Simulation summary

compound; space group; system; experimental value; method; remark; result
Pd₂Au; #139; Bᵢ (q = 0), 27-atom cell; -; r2SCAN+SOC; -; density of states within about 0.4 eV of the Fermi energy 0.878 states/eV per atom
Mg2Rh4SnGe; P4/mmm; neutral C interstitial, 32-atom cell, from the pure elements; -; optB88-vdW; doubtful: it includes the strain energy of another functional's geometry; formation energy 3.24 eV
ordered Ga₀.₂₅Al₀.₇₅P₀.₇₅As₀.₂₅ (112̄0); #156; 9.7 Å film; -; HISS; -; computed electronic band gap 2.66 eV
Pt₂Al; #225; -; -; HISS; -; density of states within about 0.4 eV of the Fermi energy 0.226 states/eV per atom
La6AlTe2; P-62m; (10-10) surface, 14.9 Å film; -; HSE06 hybrid DFT; -; electron work function 2.96 eV
SrRhGa₃ (100); #107; 13.0 Å film; -; WC; doubtful: the cell's symmetry or starting geometry may have kept it from a lower structure; electron work function 3.53 eV
Ba₂ZrMoO₆; #139; V_Ba (q = 0), 30-atom cell; -; r2SCAN meta-GGA; -; "density of states within about 0.4 eV of the Fermi energy 0.278 states/eV per atom; spin polarization around the Fermi energy 79.28 %; M_tot per cell 3.989 μ_B; highest spin moment of any atom 1.125 μ_B"
Hf3SSeTe4; P3m1; neutral Te vacancy (site 3 of 4), 36-atom cell, from the pure elements; -; rev-vdW-DF2; doubtful: it includes the strain energy of another functional's geometry; formation energy 3.46 eV
LiPd₂; #227; V_Pd (q = 0), 24-atom cell, Li-rich; -; DFT-LDA; doubtful: it includes the strain energy of another functional's geometry; formation energy 2.03 eV
CaS₂; #71; -; -; HSE06 hybrid DFT; -; computed electronic band gap 1.19 eV
Mo₂Ir₃Co₃; #187; Re_Mo (site 1 of 2), 1 in 6; -; HISS; -; "density of states within about 0.4 eV of the Fermi energy 0.342 states/eV per atom; spin polarization around the Fermi energy 1.53 %; M_tot per cell 17.66 μ_B; highest spin moment of any atom 2.272 μ_B"
ordered GaTe₀.₅Se₀.₅; #62; ultrathin sheet, 2 layers; GaTe0.5Se0.5 (alloy, monoclinic, C2/m): band gap = 1.8 eV (nanostructure, photoluminescence); TASK; -; computed min. direct gap 2.147 eV
ZrTi₂Te₆; #162; -; -; HSE06 hybrid DFT; doubtful: it includes the strain energy of another functional's geometry; E_f -0.90 eV per atom
Hf₆AuAs₂ (101̄0); #189; 6.4 Å film; -; GGA-PBEsol; -; electron work function 4.01 eV
KHTe; P1; -; -; HSE06 hybrid DFT; doubtful; E_f -0.63 eV per atom
Pt₅Al (101̄0); #189; 4.1 Å film; -; WC; doubtful: it includes the strain energy of another functional's geometry; specific surface energy 2.48 J/m2